ordered Mg0.75Hg0.25O in No. 187 by SevenNet-0 (machine-learned potential) => average volume per atom 13.4 Å3/atom
WPtCd in No. 129, (001) biaxial strain, ε = +3% by r²SCAN => lowest optical-branch frequency at the BZ center (negative for an imaginary mode) -31.71 1/cm
Zn2Mg2SeTe3 in No. 160, uniaxially strained by +2% along [11-20], zero transverse strain by PET-MAD-S 1.6 (machine-learned potential) (remark: without LO-TO splitting) => highest phonon wavenumber at q = 0 (without LO–TO splitting) 291 1/cm
hcp ruthenium metal by LDA => average volume per atom 13.0 Å3/atom; vs lab value: volume = 13.57 Å³/atom (diffraction)
silver indium telluride (AgInTe2) in No. 122, at 1 GPa by PET-MAD-S 1.6 (machine-learned potential) => lowest optical-branch frequency at the BZ center (negative for an imaginary mode) 20.65 1/cm
LuCoC2 in No. 38, +0.75% shear deformation between [001] and [010] by PBEsol => average DOS within approximately ±0.2 eV of the Fermi level 0.397 states/eV per atom, E(ε) − E(0) 0.291 meV atom⁻¹, τ_shear 1.130 GPa
Mg2Y in Fd-3m by r²SCAN => average volume per atom 26.0 Å3/atom; vs lab value: Mg2Y (P63/mmc): volume = 25.47 Å³/atom (diffraction)
Ti2ZrC in No. 12 by optB88-vdW => average DOS within approximately ±0.2 eV of the Fermi level 0.920 states/eV per atom